Simulation summary

Task: estimate the DFT (PBE) result for Ga2InO6Sc [R3, No. 146].
Answer: volume 11.3 Å³ per atom

Q: What does DFT (PBE) give for Sn4SSeTe2 [P2/m]?
A: The volume is 29.5 Å³ per atom.

Q: What does DFT (PBEsol) give for Pb2SeTe [Pmc21] (+3% biaxial strain in the (100) plane)?
A: The volume is 32.5 Å³ per atom.

Task: estimate the PET-OMat-S (machine-learned potential) result for GaO3Sc [P63/mmc, No. 194] (ε_biax = -1% in the (0001) plane).
Answer: volume 11.3 Å³ per atom

Q: What does rSCAN give for NdO2 [Fm-3m, No. 225] (under 4 GPa)?
A: The volume is 12.9 Å³ per atom.

Q: What does PET-OMat-S (machine-learned potential) give for Fe2CoPd [P4/mmm] (-1.2% biaxial strain in the (001) plane)?
A: The volume is 12.6 Å³ per atom.

Q: What does DFT (PBEsol) give for Ni3Cu [P-6m2]?
A: The volume is 10.6 Å³ per atom.

Q: What does MACE-MPA-0+D3(BJ) (machine-learned potential) give for BaO6SrZr2 [P4/mmm, No. 123]?
A: The volume is 14.9 Å³ per atom.

Q: What does DFT (LDA) give for PtPdNi2 [Cm] (spins ferromagnetic)?
A: The volume is 12.3 Å³ per atom.

Task: estimate the Stillinger-Weber (force field) result for CdHgZn3Te5 [Cm] (Cm order with 33% unlike pairs).
Answer: volume 30.4 Å³ per atom

As measured, Nb (Im-3m) has a volume of 18.56 Å³/atom (diffraction).
Q: What does DFT (LDA) give for body-centered cubic Nb?
A: The volume is 17.1 Å³ per atom.

As measured, unstrained O2Ru (P42/mnm) has a volume of 10.46 Å³/atom (diffraction).
Task: estimate the PW91 result for rutile-type O2Ru (-0.5% axial strain in the [001] direction).
Answer: volume 10.6 Å³ per atom